Simulation summary

We ran HSE06 hybrid DFT on Sr2TeH2 (space group C2/m) and found that its computed band-gap energy is 2.36 eV.
We ran r2SCAN meta-GGA on the (001) surface of TiNbGe (space group I4/mmm) (14.2 Å film) and found that its workfunction is 3.59 eV.
We ran r2SCAN meta-GGA on Rh₅V₃ (space group Amm2) and found that its calculated density is 10.32 g/cm^3, its mean nearest-neighbor separation is 2.616 angstrom, its a-axis length is 4.290 angstrom, its length of lattice vector b is 5.395 angstrom, its unit-cell parameter c is 9.274 angstrom and its average distance between V and its 12 nearest neighbours is 2.666 angstrom. In the lab, it shows a = 4.32, b = 5.42, c = 9.276 Å (on the paper's own axes).
When ZrGeO₄ (space group C2/c) is calculated with DD-RSH-CAM, the computed widest band gap in the vicinity of the Fermi level is 6.993 eV and the computed energy of the lowest unoccupied state relative to the highest occupied state is 6.993 eV.
We ran DFT-LDA on the point defect Sn_Si[0] (site 2 of 5) in SnSi₁₁ (space group C222) (silicon-rich, 48 atoms/cell) (remark: doubtful: it includes the strain energy of another functional's geometry) and found that its E_f is -0.26 eV.
When 2H-AlCuO₂ (space group P6₃/mmc) is calculated with HSE06 hybrid DFT, the computed widest band gap in the vicinity of the Fermi level is 3.501 eV and the computed energy of the lowest unoccupied state relative to the highest occupied state is 3.501 eV.
When the point defect V_Nb[0] (next to 2 Ge and 8 Si) in ordered NbWGe₁.₅Si₂.₅ (space group Pmm2) (supercell of 24 atoms) is calculated with r2SCAN meta-GGA, the average outward breathing displacement of the defect's nearest neighbours is -0.047 angstrom and the largest displacement of a host atom is 0.082 angstrom.
When Cr₂Sc₂CSi₂ (space group C2/m) is calculated with SevenNet-0 (machine-learned potential) (remark: without LO-TO splitting), the highest optical phonon frequency at Γ is 926 1/cm.